DFT results

| formula | space group | case | functional | remark | result | lab value |
|---|---|---|---|---|---|---|
| Ru1 Si2 | Cmce, no. 64 | - | r2SCAN, on the structure from r2SCAN | - | electronic contribution to the dielectric constant (r2SCAN) 17.88 | - |
| O5 Pb2 W1 | C2/m, no. 12 | - | HSE06 hybrid DFT | - | formation energy -1.69 eV atom⁻¹ | - |
| ZrPd2 | I4/mmm | - | r2SCAN meta-GGA | - | net spin moment 0.00 μ_B/atom | - |
| chalcopyrite ZnSiAs<sub>2</sub> | - | - | HISS | - | calculated bandgap energy E<sub>g</sub> from HISS 2.03 eV; calculated difference between the lowest direct and fundamental band gaps (E<sub>dir</sub> − E<sub>g</sub>) in HISS 0.00 eV | band gap 1.7 eV |
| Al2 B2 Mn3(010) slab | Cmmm, no. 65 | - | r2SCAN meta-GGA | - | specific surface energy 1.80 J/m² | - |
| Nb3 S3 Se1 | P2<sub>1</sub>/m, no. 11 | - | G₀W₀@r2SCAN | - | G0W0 band narrowing at the Fermi level (r2SCAN starting point) -1 %; G0W0 occupied bandwidth (r2SCAN starting point) 7.69 eV; quasiparticle renormalization factor Z at E<sub>F</sub> from G₀W₀ on top of r²SCAN 0.677 | - |
| Al4 As1 Sb3 | P-43m, no. 215 | - | perturbation theory (r2SCAN) | - | electronic dielectric constant supplied to AMSET 9.8 | - |
| In1 Te4 Y5 | I4/m, no. 87 | - | r2SCAN+rVV10 | - | V/N 29.2 Å^3/atom | - |
| CaHfN2 | R-3m | (10-14) surface | r2SCAN+rVV10 | - | ionization potential 3.46 eV | - |
| Mn2 O5 V1 | Pnma, no. 62 | - | r2SCAN meta-GGA | - | fully quasi-harmonic mean linear thermal expansivity at room temperature computed with r2SCAN 5.2 ppm/°C; absolute ratio of negative- to positive-Grüneisen mode contributions to thermal expansion at room temperature, calculated with r²SCAN 15 % | - |
| TaMoN | P4/nmm | - | DFT (PBEsol) | - | K<sub>0</sub> 329 GPa | - |
| CuAlP2S6 | R3 | - | r2SCAN+rVV10, for one domain at 0 K | - | magnitude of the longitudinal piezoelectric coefficient d<sub>33</sub> along c 2.9 pC/N | - |
| Co1 O9 Se3 Sr2 | P-1, no. 2 | temperature: 300 | Boltzmann equation in PET-OMat, on a structure that the potential relaxed and DFT didn't | without scattering by spins | directionally averaged lattice contribution to the thermal conductivity at room temperature (MLFF + BTE) 0.85 W/(m K); phonon thermal conductivity in the direction of highest conductivity at room temperature from Boltzmann transport calculations with an ML potential 1.03 W/(m K); κ<sub>L</sub> along the lowest-κ direction at room temperature (MLIP, BTE) 0.72 W/(m K); MLIP-based Boltzmann-transport lattice thermal conductivity anisotropy (highest/lowest direction) at room temperature 1.42; average isotopically pure lattice thermal conductivity at room temperature (BTE, machine-learning potential) 0.86 W/(m K); a-axis lattice thermal conductivity at room temperature (BTE, machine-learned potential) 0.80 W/(m K) | - |
| Ag1 Mg1 Y1 | P-62m, no. 189 | - | r2SCAN meta-GGA | - | formation energy -0.28 eV atom⁻¹ | - |
| Ge6 Ir2 Pr3 Sr1 | P6/mmm, no. 191 | - | r2SCAN meta-GGA | - | V/N 22.8 Å^3/atom | - |
| B20 RuGe | - | - | r2SCANh | - | calculated band-gap energy 0.60 eV | band gap 0.15 eV (B20 cubic, ceramic, electrical resistivity) |